Crystal, Space group, expt., Functional, Remark, Result
L21 AlTiCo2, -, -, r²SCAN, -, density 6.49 g/cm³; energy above competing phases -81 meV/atom; cohesive energy 5.04 eV/atom; states at Fermi level 0.25 per eV per atom
CoHf6N4, Cmcm, -, r²SCAN, -, largest atomic moment 0.81 μB; magnetisation 0.00 T; size of the spin polarisation at Fermi level 0.00 %; lead of parallel spins over the best other order -5 meV per magnetic atom
InZnAgSe3, "Cm, no. 8", -, HSE, -, calculated least direct gap 0.95 eV
palmierite-type V2Ba3O8, -, -, "r²SCAN with the gap of HSE06, with independent particles", -, film's extinction coefficient k at 193 nm 0.60; film's refractive index n at 193 nm 2.07
MgOsF6, R-3, -, "r²SCAN with the gap of HSE06, with independent particles", -, film's extinction coefficient k at 248 nm 0.01; film's refractive index n at 248 nm 1.68
rock-salt SnTe, -, -, "Meep, on r²SCAN with the gap of HSE06", -, wire-grid extinction ratio at 193 nm 16.7 dB; wire-grid transmittance at 193 nm 26 %
SiTeS, P21/c, -, HSE, -, calculated least direct gap 2.89 eV; calculated band gap with spin-orbit coupling 2.76 eV
(11-1)-oriented Mo4Nb surface, "C2/m, no. 12", -, r²SCAN, -, surface energy 3.24 J/m2
Tl4MgI6, Im-3m, -, the Bethe-Salpeter equation (on r²SCAN's bands), -, binding energy of the lowest singlet exciton by the Bethe-Salpeter equation 0.284 eV; best-polarised oscillator strength of the first bright exciton 0.5 per nm³; total oscillator strength of the first bright exciton 0.46 per nm³; separation of the lowest singlet from the first that isn't dark 33 meV; height of the first bright exciton above the lowest singlet 33 meV
TiMnSr2O6, "Fm-3m, no. 225", -, r²SCAN+U, -, magnetisation 0.00 T
SnLi, "Fd-3m, no. 227", -, r²SCAN+rVV10, -, "spin polarisation of the current, negative for the minority spin 0.00 %; root-mean-square Fermi velocity 7.88 10⁵ m/s; lowest plasma frequency of any direction 4.90 eV; resistivity times mean free path 17.3 10⁻¹⁶ Ω m²; resistivity times mean free path, along the best axis 17.3 10⁻¹⁶ Ω m²; resistivity times mean free path, along the worst axis 17.3 10⁻¹⁶ Ω m²"
C15 Ni2Hf, "Fd-3m, no. 227", -, "the Boltzmann equation for a metal (on r²SCAN's electron-phonon coupling, with PBEsol's spin-orbit correction)", -, "mean free path of electrons at 300 K in r2SCAN, with any correction for spin-orbit coupling 3.4 nm; phonon-limited resistivity at 300 K 59.26 μΩ cm; resistivity at 300 K of a square wire 8 nm wide in r2SCAN, with any correction for spin-orbit coupling 72.4 μΩ cm; Drude lifetime of the electrons at 300 K in r2SCAN, with any correction for spin-orbit coupling 9.3 fs; ratio of the highest to the lowest resistivity by direction in r2SCAN, with any correction for spin-orbit coupling 1.00; phonon-limited resistivity at 300 K along the best direction in r2SCAN, with any correction for spin-orbit coupling 59.26 μΩ cm"
Bi2Y3Te, "Immm, no. 71", -, r²SCAN+rVV10, -, energy of formation -1.31 eV/atom
Nb2Ti2C3, "C2/m, no. 12", -, isotropic Eliashberg theory in r²SCAN, -, "superconducting temperature by isotropic Eliashberg theory in r2SCAN, with any correction for spin-orbit coupling 0.0 K"
Fe2VAl, Fm-3m, -, r²SCAN, -, volume 11.3 Å³/atom
Zn2GeS4, "I-42m, no. 121", -, HSE, -, "complexity factor of the electrons in HSE06 0.9; electron mass in HSE06, in the lightest direction 0.30 mₑ; electron mass in HSE06, in the heaviest direction 0.40 mₑ; least vertical distance from the electrons' band to the next, near its edge, in HSE06 0.72 eV; assured complexity factor of the electrons in HSE06 0.9; assured density-of-states mass of the electrons in HSE06 0.31 mₑ"
BiNaTe2, "R-3m, no. 166", -, HSE, -, calculated least direct gap 1.86 eV; calculated band gap with spin-orbit coupling 0.76 eV
Ag2S, Cmcm, -, r²SCAN, -, electronic permittivity by r2SCAN 9.06
In7Cu10, "C2/m, no. 12", -, r²SCAN, -, density 8.73 g/cm³; energy above competing phases 0 meV/atom; cohesive energy 3.33 eV/atom; states at Fermi level 0.22 per eV per atom
cubic Sc2O3, -, "thermal conductivity 16.5 W/(m K) (295 K), thermal conductivity 18 W/(m K) (cubic)", HSE, -, lattice thermal conductivity along a at 300 K by the Boltzmann equation in HSE06 14.25 W/(m K); lattice thermal conductivity along b at 300 K by the Boltzmann equation in HSE06 14.25 W/(m K); lattice thermal conductivity along c at 300 K by the Boltzmann equation in HSE06 14.25 W/(m K); free path beyond which half of the heat is carried at 300 K by the Boltzmann equation in HSE06 71.8 nm; mean lattice thermal conductivity with one isotope of each element at 300 K by the Boltzmann equation in HSE06 14.29 W/(m K); share of the heat-carrying phonons' scattering that is by four-phonon collisions at 300 K by the Boltzmann equation in HSE06 2.2 %
(30-31)-oriented Zn3Ag2Ca surface, "P6/mmm, no. 191", -, r²SCAN, -, surface energy 0.99 J/m2
Te4O9, "R-3, no. 148", -, r²SCAN+rVV10, -, shear modulus 30 GPa; Young's modulus 76 GPa
Sc2GeSe, R-3m, -, r²SCAN, "without scattering by electrons; metallic, and in good metals electrons carry most of the heat; the lattice part leaves out scattering by electrons, so may be too high", electronic thermal conductivity by Wiedemann Franz at 300 K 29.00 W/(m K); lattice thermal conductivity along a at 300 K by the Boltzmann equation in r2SCAN 14.99 W/(m K); lattice thermal conductivity along b at 300 K by the Boltzmann equation in r2SCAN 14.99 W/(m K); lattice thermal conductivity along c at 300 K by the Boltzmann equation in r2SCAN 13.90 W/(m K); mean lattice thermal conductivity with one isotope of each element at 300 K by the Boltzmann equation in r2SCAN 16.13 W/(m K); lattice thermal conductivity in its best direction at 300 K by the Boltzmann equation in r2SCAN 14.99 W/(m K)
antiperovskite InTi3C, "Pm-3m, no. 221", -, r²SCAN, -, "phonon-limited resistivity at 300 K along the best direction in r2SCAN, with any correction for spin-orbit coupling 43.12 μΩ cm"
Bi4La2O9, "C2, no. 5", -, G0W0@r²SCAN (with r²SCAN's spin-orbit coupling added), -, calculated least direct gap by G0W0 with spin-orbit coupling 2.95 eV; calculated excess of the least direct gap over the band gap by G0W0 with spin-orbit coupling 0.18 eV
In3Se2, R-3m, -, r²SCAN+rVV10, -, mean ε2 of the transitions between bands from 800 to 2500 nm 16.3; mean absorption of a small sphere in water from 700 to 1350 nm 21.59 μm² per μm³; mean absorption of a small sphere in water from 400 to 700 nm 9.3 μm² per μm³
Y2SrSe4, "Pnma, no. 62", -, Boltzmann equation in r²SCAN, -, "share of the lattice thermal conductivity that is tunnelling between modes at 300 K by the Boltzmann equation in r2SCAN 14.00 %; ratio of the best direction's lattice thermal conductivity to the worst's at 300 K by the Boltzmann equation in r2SCAN 2.62; lattice thermal conductivity in its worst direction at 300 K by the Boltzmann equation in r2SCAN 1.11 W/(m K); mean width of the phonons, as a share of their frequency, at 300 K by the Boltzmann equation in r2SCAN 1.60 %; mean lattice thermal conductivity in r2SCAN at 300 K 1.85 W/(m K)"
SnGa4Sb2Te, "I-42m, no. 121", -, phonons at Γ and the response to a field (r²SCAN+rVV10), -, "static permittivity, as AMSET was given it 17.5; polar phonon's effective energy 22 meV"
Sc8CN3, "R-3m, no. 166", -, r²SCAN, -, calculated band gap 0.00 eV
TaGeH, "P-6m2, no. 187", -, r²SCAN, -, density 11.55 g/cm³; energy above competing phases -22 meV/atom; cohesive energy 4.97 eV/atom; states at Fermi level 0.16 per eV per atom
AlLiRb2F6, "Fm-3m, no. 225", -, r²SCAN, -, electronic permittivity by r2SCAN 2.11
HgBeSe2, I-42d, -, "an optimally tuned hybrid (PBE-based, with a spin-orbit correction)", -, "calculated excess of the least direct gap over the band gap, by the optimally tuned hybrid 0.00 eV"